First-principles data

Q: What does PBEsol give for tetragonal CsCaP [P4/nmm]?
A: The elastic stiffness coefficient c13 is 15.69 GPa, the elastic stiffness coefficient c33 is 37.49 GPa, the elastic stiffness coefficient c44 is 7.57 GPa, the Voigt-Reuss-Hill Poisson ratio ν_VRH is 0.276, the longitudinal wave velocity of the polycrystalline aggregate is 3.484 km/s and the isotropic aggregate VS is 1.937 km/s.

Q: What does HSE06+D3(BJ) give for orthorhombic MgGeO₃ [Pmma]?
A: The computed minimum direct band gap is 4.143 eV.
As measured, MgGeO3 (Pbca) has an optical gap of 5.68 eV (polycrystal, 295 K, diffuse reflectance).

Task: estimate the MS1 result for cubic V₂MoCr [F-43m] (biaxial ε∥ = +1.5%, (001) plane).
Answer: cell volume per atom 13.5 Å3/atom

Q: What does HSE06 give for hexagonal Sc₃Rh₃Ge₂Si [P-62m]?
A: The computed VBM–CBM gap is 0.00 eV.